Calculated properties

Compound; Symmetry; Case; experimental value; Theory; Remark; Result
Zr6N2O; Pnnm; -; -; DFT-LDA; doubtful: it includes the strain energy of another functional's geometry; heat of formation -1.71 eV atom⁻¹
TaPd; P4/nmm; (100) surface plane, film thickness 9.8 Å; -; r²SCAN; -; specific surface energy 2.71 J/m²
K3NiO2; P42/mnm; (100) surface, 9.0 Å film; -; HSE; -; total magnetic moment per atom 0.17 μB/atom
Heusler LiNi2Ge; Fm-3m; Pt substituting for Ni, 1 in 16; -; r²SCAN; -; DOS within ~0.4 eV of EF 0.570 states/eV per atom
KLi2AsBr6; R-3; (11-20) surface plane, film thickness 13.4 Å; -; HSEsol; -; CBM depth below vacuum 3.75 eV
Sr2Pt3ZnGe4; P-4m2; -; -; r²SCAN; -; "lattice parameter along the a axis 4.396 Å; c 10.22 Å"
ordered ZnSe0.8Te0.2; Cm; -; -; r²SCAN; -; "lattice parameter along the a axis 7.041 Å; length of lattice vector b 20.36 Å; c 4.073 Å"
CaCuO2; P4/mmm; Si-for-Cu substitution, sublattice concentration 1/8; -; r²SCAN+SOC; -; DOS within ~0.4 eV of EF 0.205 states/eV per atom
TiMo2NbTe8; Pmm2; -; -; rev-vdW-DF2; -; theoretical VBM–CBM gap 0.00 eV
Sc3RhAl3Sn2; P-62m; (10-10) surface, 18.0 Å film; -; HISS; doubtful: it includes the strain energy of another functional's geometry; specific surface energy 1.13 J/m²
molybdenum ditelluride; P63mc; ultrathin sheet, 2 monolayers; MoTe2 (P63/mmc): electron affinity = 4.14 eV (film, 5.6 nm, UPS valence edge combined with the Tauc gap); rVV10; -; CBM depth below vacuum 4.03 eV
Sr3NiAg; C2/m; -; -; MACE-MPA-0 (machine-learned potential); -; lowest zone-center optical phonon frequency (negative if imaginary) 26.32 1/cm
LaAuAs; P63/mmc; (11-20) surface plane, film thickness 6.6 Å; -; N12; doubtful: it includes the strain energy of another functional's geometry; specific surface energy 0.79 J/m²
SnSb2Te4; R-3m; Na-for-Sn substitution, sublattice concentration 1/4; -; HSE; doubtful: it includes the strain energy of another functional's geometry; substitution energy -0.95 eV
ScRh3B4; P63/m; neutral B vacancy (8-fold site), 32-atom cell, from the pure elements; -; r²SCAN; -; E_form 2.03 eV
PdAuAg4; C2/m; (100) surface plane, film thickness 12.8 Å; -; r²SCAN+SOC; -; theoretical VBM–CBM gap 0.00 eV